Simulation summary

We ran HSE12s on trigonal CaCo₂O₆ in P3̄1m, #162 (under uniaxial strain of +2.25% in the [112̄0] direction) and found that its max. atomic spin moment ms is 1.063 μB and its uniaxial normal stress (compression negative) is 3.941 GPa.
We ran HSE on trigonal Mg₂NiO₃ in P3̄m1, #164 and found that its max. atomic spin moment ms is 1.731 μB.
When orthorhombic CuGeO₃ is calculated with PBEsol+SOC (remark: not the ground state), the max. atomic spin moment ms is 0.597 μB and the largest orbital moment magnitude on any atom is 0.038 μB.
When 1T-VS₂ in P3̄m1, #164 is calculated with HSE06+D3(BJ), the max. atomic spin moment ms is 1.138 μB.
When trigonal LiRuF₆ in P312, #149 ((112̄0) plane strained biaxially by +2%) is calculated with r²SCAN+D3(BJ), the max. atomic spin moment ms is 1.832 μB, the strain energy Es is 2.105 meV atom⁻¹ and the mean in-plane stress σ∥ (positive = tensile) is 1.403 GPa.
When LiFeF4 in Cmmm (+1.6% uniaxial strain along [100]) is calculated with LDA+U, the max. atomic spin moment ms is 4.225 μB.
We ran HISS on PtNO2F6 in Cmmm (at 2 GPa) and found that its max. atomic spin moment ms is 0.552 μB.
We ran WC on triclinic CuGeF₆ in P1̄, #2 ((001) biaxial strain, ε∥ = -1.5%, ε⊥ = 0) and found that its max. atomic spin moment ms is 0.721 μB.
Measurements on NiC2N2S2 (C2/m) find an ordered moment of 1.75 μB (for Ni, at 1.5 K, by neutron diffraction, on a powder). When monoclinic NiC₂N₂S₂ in C2/m, #12 is calculated with LDA+U, the max. atomic spin moment ms is 1.554 μB.
When tetragonal Fr₂MoOI₅ in I4mm, #107 is calculated with PBEsol+U (remark: not the ground state), the max. atomic spin moment ms is 1.050 μB.
When Rb2TaMnF6 in Fm-3m is calculated with r²SCAN, the max. atomic spin moment ms is 4.347 μB.
We ran GGA-PBEsol on rhombohedral FrOsF₆ in R3̄m, #166 and found that its max. atomic spin moment ms is 1.587 μB.
We ran TASK on NaFeO6Br in P312 (on the lattice of NaFeO6I) and found that its max. atomic spin moment ms is 3.373 μB.
In experiments on unstrained Ba2LaRuO6 (P-1), the ordered moment is 1.96 μB (powder, for Ru, neutron diffraction). When rhombohedral Ba₂LaRuO₆ in R3̄, #148 (under uniaxial strain of -2% in the [112̄0] direction) is calculated with HSE (remark: not the ground state), the max. atomic spin moment ms is 1.882 μB, the strain energy Es is 0.517 meV atom⁻¹ and the uniaxial normal stress (compression negative) is -1.193 GPa.
We ran r²SCAN on tetragonal GdVO₄ in P4/nbm, #125 (ε = -3% along [110], all other strain components zero) and found that its max. atomic spin moment ms is 6.933 μB, its strain energy Es is 7.489 meV atom⁻¹ and its uniaxial normal stress (compression negative) is -6.812 GPa.
When tetragonal GdOBr in P4/nmm, #129 is calculated with r²SCAN, the max. atomic spin moment ms is 6.800 μB.
When BaSrCrTaO6 in F-43m (at 8 GPa) is calculated with GGA-PBEsol (remark: not the ground state), the max. atomic spin moment ms is 2.340 μB.
We ran HISS on tetragonal NaTbO₂ in I4₁/amd, #141 ((001) plane strained biaxially by +0.5%) and found that its max. atomic spin moment ms is 5.907 μB, its strain energy Es is 0.512 meV atom⁻¹ and its mean in-plane stress σ∥ (positive = tensile) is 1.209 GPa.
When rhombohedral MnVF₆ in R3̄, #148 is calculated with MVS, the max. atomic spin moment ms is 4.484 μB.
When hexagonal NiCN₂ in P6̄m2, #187 is calculated with GGA-PBEsol, the max. atomic spin moment ms is 1.033 μB.
When LiPr2O3H in Immm is calculated with HSE, the max. atomic spin moment ms is 1.897 μB.
When tetragonal NbVF₆ in I4/mmm, #139 ((001) plane strained biaxially by +1.5%) is calculated with v2-sregTM, the max. atomic spin moment ms is 2.384 μB.
We ran GGA-PBEsol on rhombohedral La₆IrO₁₂ in R3̄, #148 (under uniaxial strain of +1.6% in the [0001] direction) and found that its max. atomic spin moment ms is 1.297 μB, its strain energy Es is 1.865 meV atom⁻¹ and its uniaxial normal stress (compression negative) is 2.355 GPa.
When rhombohedral EuOH in R3̄m, #166 is calculated with r²SCANh, the max. atomic spin moment ms is 6.031 μB.